| crystal | space group | case | theory | remark | result | observed |
|---|---|---|---|---|---|---|
| orthorhombic copper gallium oxide | Cmmm | input structure: orthorhombic Cmmm, polymorph 1 | LDA | - | largest local spin magnetic moment μ_spin 0.000 μ_B | - |
| monoclinic NiPS4 | C2/m | - | HSE06 | - | largest local spin magnetic moment μ_spin 1.192 μ_B | - |
| orthorhombic CrTlCsO3 | Cmcm | - | PBE+U | - | largest local spin magnetic moment μ_spin 2.050 μ_B | - |
| trigonal CoMgO2 | P3m1 | - | PBE+U | not the ground state | largest local spin magnetic moment μ_spin 2.614 μ_B | - |
| KGdSeTe | R3m | +1.5% biaxial strain in the (0001) plane | PBE | - | largest local spin magnetic moment μ_spin 6.761 μ_B; strain energy 2.751 meV/atom; half-trace of the in-plane stress tensor (compression negative) 0.922 GPa | - |
| monoclinic Fe2CaSi4O12 | C2 | - | HSE03 | not the ground state; doubtful: differences from other cells or methods may come from unequal k-meshes, smearings or other settings | largest local spin magnetic moment μ_spin 4.087 μ_B | - |
| monoclinic MnLi2O3 | - | biaxially strained by -3% in the (001) plane | vdW-DF | - | largest local spin magnetic moment μ_spin 2.563 μ_B | unstrained MnLi2O3 (C2/m): ordered moment = 2.296 μB (single crystal, for Mn, 10 K, single-crystal neutron diffraction) |
| orthorhombic MnScCa2O5 | Ima2 | - | PBE+U | - | largest local spin magnetic moment μ_spin 3.880 μ_B | - |